First-principles data

layered LiVO₂ by r2SCAN -> unit-cell parameter a 2.891 Å, c 14.573 Å [observed: a = 2.84, c = 14.7 Å (α-NaFeO2 type)]
PbO (space group P4/nmm) by r2SCAN -> clamped-ion dielectric permittivity ε(∞) 5.55
C14 NbMn₂ by PET-OMATPES (a learned potential that was trained on r2SCAN), at its own relaxed structure and not DFT's -> heat of formation -0.07 eV atom⁻¹ [observed: formation enthalpy = -45.04 kJ/mol (C14 Laves, MgZn2-type, 298 K, drop isoperibolic calorimetry in Ni bath)]
Cr₅Si₃ (space group I4/mcm) by r2SCAN -> spin moment per Cr atom 2.35 Bohr magnetons